How well do first-principles methods describe half-Heusler MgPdSb (F-43m)?

### Debye temperature
| source | value | notes |
|---|---|---|
| r2SCAN meta-GGA | 265 K | calculated |
| DFT (PBEsol) | 268.4 K | calculated |
| PET-OMAD-S (machine-learned potential) | 247.9 K | calculated |
| lab | 282 K | polycrystal, calorimetric, low-temperature heat capacity |

### Lattice constant a
| source | value | notes |
|---|---|---|
| DFT (PBEsol) | 6.267 Å | calculated |
| r2SCAN meta-GGA | 6.295 Å | calculated |
| lab | 6.283 Å | filled zincblende type |